crystal  space group  case  measured  method  V/N [Å3/atom]
PNO  Cc  -  -  DFT (PBEsol)  12.7
InAlTeS2  Cm  -  -  PET-OMat-S+D3(BJ) (machine-learned potential)  25.1
ordered Ba0.5Sr0.5NiSn  Cm  +0.75% (001) biaxial strain  -  PET-MAD-S 1.6 (machine-learned potential)  26.8
FePt6Cu  P4/mmm  -  -  PET-OMat-S (machine-learned potential)  14.8
LaPtIn4Ga2  P4/mmm  +3% (001) biaxial strain  -  DFT (PBEsol)  23.0
KTe3  C2/m  -  -  DFT-LDA  37.9
Co2Si  P6_3/mmc  -  Co2Si (Pnma): volume 10.89 Å³/atom (diffraction)  DFT (r2SCAN)  10.3
MoPd4Ag  Pmmm  -  -  DFT (PBEsol)  14.9
Fe4Ga3Ge  R3  -  -  DFT (PBEsol)  12.5
ordered LiAuSe0.5S0.5  C2/m  -  -  hybrid DFT (HSE06)  23.9
SbNS2Cl6  Immm  -  volume 26.22 Å³/atom (diffraction)  PET-OMAD-S+D3(BJ) (machine-learned potential)  23.7
ordered Cs0.25Rb0.75GdTe2  R-3m  -  -  hybrid DFT (HSE06)  38.9